Cs2TlAlCl6 (#225), (111) plane strained biaxially by -0.75% by PET-OMat-S+D3(BJ) (machine-learned potential) => volume 30.9 Å³ per atom
In2Al6Sb5As3 (#156), (0001) biaxial strain, ε∥ = -1.5%, ε⊥ = 0 by DFT-HSE06 => onset of strong absorption (10 per μm) 2.796 eV, reflectance at 589 nm 31.68 %, refractive index at 589 nm 3.569, extinction coefficient at 589 nm 0.145, refractive index at 193 nm 1.147, extinction coefficient at 193 nm 2.548
CrMn2I6 (C2/m) by DFT-HSE06 => magnetic moment 1.56 μB per atom
Mg3FeO4 (#65) by DFT-HSE06 (remark: not the ground state) => calculated band gap 3.38 eV
Sr2ZrTaO6 (#225) by HSE12s => calculated band gap 0.00 eV
TiIrCoCu (#216), at the lattice parameters of TiIrCoAl by WC => density of states within about 0.2 eV of the Fermi level 1.097 states/eV per atom, mean Fermi velocity 2.019 10⁵ m/s, spin polarisation near the Fermi level -59.27 %, largest spin moment on one atom 0.727 μB
KCoBr3 (P63/mmc), spins alternating (0001) planes by PBEsol+SOC (remark: doubtful: it includes the strain energy of another functional's geometry) => energy relative to the ferromagnetic start 74.49 meV per Co atom
Mn2NiGa3 (#123) by WC => magnetic moment 0.73 μB per atom
SrB2PtO6 (#148) by DFT (LDA) => volume 11.0 Å³ per atom
CaLa3Se4 (#65) by SevenNet-0 (machine-learned potential) => shear modulus (Hill average) 19.75 GPa, Young's modulus (Hill average) 53.78 GPa, Poisson's ratio (Hill average) 0.361, longitudinal speed of sound in a polycrystal 3.978 km/s, transverse speed of sound in a polycrystal 1.855 km/s, elastic Debye temperature 204.9 K
Hf2CAs (#194), (0001) biaxial strain, ε∥ = +2%, ε⊥ = 0 by DFT-PBEsol => density of states within about 0.2 eV of the Fermi level 0.525 states/eV per atom, energy relative to the unstrained cell 13.53 meV/atom, mean in-plane stress, positive in tension 7.123 GPa
MoNi2 (#191) by MACE-MPA-0 (machine-learned potential) => volume 12.3 Å³ per atom
Hf7W6O30 (#143) by DFT-HSE06 => volume 13.8 Å³ per atom
chalcopyrite CuInS2 (I-42d), at 4.5 GPa by DFT-HSE06 => calculated band gap 1.48 eV; vs lab value: CuInS2 (chalcopyrite, I-42d) at ambient pressure: band gap 1.55 eV (single crystal, optical absorption)
TaW2Ga (#40) by SevenNet-0 (machine-learned potential) => formation energy -0.14 eV per atom
NbW2Al (#123), P4/mmm-type order, 67% pairs of dissimilar atoms by DFT-r2SCAN => density of states within about 0.4 eV of the Fermi level 0.675 states/eV per atom, energy relative to the I4/mmm order -70.09 meV/atom